DFT (r2SCAN) predicts that perovskite-type SmRh$_3$B has a volume of 14.9 Å³/atom. In experiments on it, the volume is 14.76 Å³/atom (diffraction).
DFT (r2SCAN) predicts that Ba4Bi2O9 (space group P-1) has an occupation n_5p per Ba atom of 5.9, a normalized first moment of the occupied Ba 5p projected density of states about the VBM of -10.49 eV, an occupation n_6s per Bi atom of 1.0, a normalized first moment of the occupied Bi 6s projected density of states about the VBM of -8.19 eV, an occupation n_6p per Bi atom of 1.1 and a normalized first moment of the occupied Bi 6p projected density of states about the VBM of -3.37 eV.
DFT (r2SCAN) gives PrNiGe$_3$ (space group Cmmm) an occupation n_5d per Pr atom of 2.4, a Pr 5d-band center vs. E$_F$ (occupied states) of -2.69 eV, an occupation n_3d per Ni atom of 8.9, a Ni 3d-band center vs. E$_F$ (occupied states) of -2.31 eV, an occupation n_4s per Ge atom of 1.4 and a Ge 4s-band center vs. E$_F$ (occupied states) of -8.89 eV.
DFT (r2SCAN) predicts that TbZn$_2$ (space group Imma) has a 44 component of the elastic stiffness tensor in Voigt notation of 39.1 GPa, a 55 component of the elastic stiffness tensor in Voigt notation of 55.2 GPa and a 66 component of the elastic stiffness tensor in Voigt notation of 38.9 GPa.
DFT (r2SCAN) predicts that Ti4ZnC2S (space group P-6m2) has an average Bader charge of Ti of 1.57 e, an average Bader charge of Zn of -0.88 e, an average Bader charge of C of -2.06 e and an average Bader charge of S of -1.29 e.
r2SCAN+U predicts that Ca$_2$Fe$_2$O$_5$ (space group Ima2) has an occupation n_3d per Fe atom of 5.7, a normalized first moment of the occupied Fe 3d projected density of states about the VBM of -5.86 eV, an occupation n_2p per O atom of 5.3 and a normalized first moment of the occupied O 2p projected density of states about the VBM of -3.06 eV.
DFT (r2SCAN) predicts that CaAu$_2$Zn$_6$ (space group P4/mmm) has a C$_{abs}$/V of a small sphere in water (400–700 nm) of 12 μm²/μm³ and a C$_{abs}$/V of a small sphere in water (700–1350 nm) of 2.4 μm²/μm³.
r2SCAN+U gives Ca$_3$CoRhO$_6$ (space group P$\bar{1}$) a dE_g/dP of -10.9 meV/GPa, a theoretical band gap volume deformation potential of 1.38 eV, a theoretical hydrostatic deformation potential of the lowest direct gap (dE/d ln V) of 1.00 eV, a d ln M/d ln V of 0.01 and a bulk modulus of elasticity of 126 GPa.
r2SCAN+rVV10 shifted to the HSE06 gap gives C10H6N2O4S (space group P-1) a theoretical absorption onset energy minus bandgap of 0.06 eV, a direct absorption onset at α = 10 μm⁻¹ of 3.03 eV, a direct optical absorption coefficient α at λ = 589 nm of 0.00 per μm and a maximum theoretical PV efficiency for a 0.5-micrometer-thick absorber (direct absorption only) of 10.7 %.
r2SCAN+rVV10 predicts that CdNpI$_6$ (space group P$\bar{3}$1m) has a volume of 41.3 Å³/atom.
DFT (r2SCAN) gives Zr$_3$BSe$_2$ (space group Fddd) a Drude plasma energy ħΩ_p of 1.47 eV, an RMS Fermi velocity of 2.43 ×10⁵ m/s, a product of electrical resistivity ρ and carrier mean free path λ of 63.5 ×10⁻¹⁶ Ω m², a minimum plasma frequency of 1.04 eV, a maximum Drude plasma frequency of 1.83 eV and a ρλ along the most favorable axis of 48.8 ×10⁻¹⁶ Ω m².
DFT (r2SCAN) predicts that Sc$_2$HfIr (space group Cmcm) has an Im ε$_{inter}$ at ħω = 0.5 eV of 51, an Im ε$_{inter}$ at ħω = 0.75 eV of 43, an Im ε$_{inter}$ at ħω = 1 eV of 39, an Im ε$_{inter}$ at ħω = 1.25 eV of 30, an Im ε$_{inter}$ at ħω = 1.5 eV of 25 and an Im ε$_{inter}$ at ħω = 2 eV of 18.
r2SCAN+rVV10 predicts that Cu$_2$HgGeTe$_2$Se$_2$ (space group Fmm2) has a Fermi-level DOS including spin-orbit effects of 0.02 per eV per atom.
DFT (r2SCAN) predicts that Nb$_2$Te$_2$S (space group P2$_1$/m) has an Im ε$_{inter}$ at ħω = 0.5 eV of 33, an Im ε$_{inter}$ at ħω = 0.75 eV of 14, an Im ε$_{inter}$ at ħω = 1 eV of 8.9, an Im ε$_{inter}$ at ħω = 1.25 eV of 9.5, an Im ε$_{inter}$ at ħω = 1.5 eV of 9.4 and an Im ε$_{inter}$ at ħω = 2 eV of 11.
DFT (r2SCAN) gives Na$_3$Y$_3$ZrS$_8$ (space group R$\bar{3}$m) a volume of 23.7 Å³/atom.
r2SCAN+rVV10 predicts that KGdMnSe$_3$ (space group Cmcm) has an effective hole mass parallel to b of 1.2 m₀, a hole mass parallel to the c-axis of 3.8 m₀ and a m$_h$* along a of 5.4 m₀.
DFT (r2SCAN) gives the 119Sn Mössbauer spectrum of AgCu2SnF8 (space group C2/m) an isomer shift (IS) at the Sn site relative to CaSnO$_3$ or SnO$_2$ of -0.14 mm/s, a quadrupolar splitting for Sn of -0.18 mm/s, an electric field gradient V$_{zz}$ at Sn of 2.04 ×10²¹ V/m² and an EFG asymmetry (Sn) of 0.66.
DFT (r2SCAN) predicts that Sr$_2$YRh$_4$Sb$_3$ (space group P$\bar{4}$m2) has an Im ε$_{inter}$ at ħω = 3 eV of 12 and an Im ε$_{inter}$ at ħω = 5 eV of 6.5.
DFT (r2SCAN) predicts that Sr2Pd2GaAl (space group Ibam) has an average Bader volume of Sr of 22.2 Å3, an average Bader volume of Pd of 36.0 Å3, an average Bader volume of Ga of 17.8 Å3 and an average Bader volume of Al of 10.6 Å3.
r2SCAN+U+rVV10 gives Tl$_2$MnBr$_4$Cl (space group P4/mmm) a bulk resistivity times mean free path along the axis where the product is largest of 91.3 ×10⁻¹⁶ Ω m² and a charge-current spin polarization P$_j$ of 100 %.
DFT (r2SCAN) predicts that Ba$_3$PdZn$_3$ (space group C2/m) has a volume of 30.8 Å³/atom.
DFT (r2SCAN) predicts that Pd6TeSe (space group Amm2) has a Drude plasma energy ħΩ_p of 3.81 eV, an RMS Fermi velocity of 4.56 ×10⁵ m/s, a product of electrical resistivity ρ and carrier mean free path λ of 16.1 ×10⁻¹⁶ Ω m², a minimum plasma frequency of 2.97 eV, a maximum Drude plasma frequency of 4.66 eV and a ρλ along the most favorable axis of 11.4 ×10⁻¹⁶ Ω m².
DFT (r2SCAN) predicts that Pd$_6$Cu$_2$Ga (space group Fmmm) has an electric field gradient V$_{zz}$ at Cu of -1.10 ×10²¹ V/m², an EFG asymmetry (Cu) of 0.01, a magnitude of the Cu quadrupole coupling constant of 5.88 MHz, a highest zero-field quadrupole resonance frequency of the Cu nuclei of 2.94 MHz, an electric field gradient V$_{zz}$ at Ga of -1.48 ×10²¹ V/m² and an EFG asymmetry (Ga) of 0.30.
r2SCAN shifted to the HSE06 gap gives BaCu$_2$(PO$_4$)$_2$·H$_2$O (space group P2$_1$2$_1$2$_1$) a n (E ∥ a, λ = 589 nm) of 1.75, a refractive index n along [010] at λ = 589 nm of 1.76 and a RI at 589 nm (along c) of 1.75.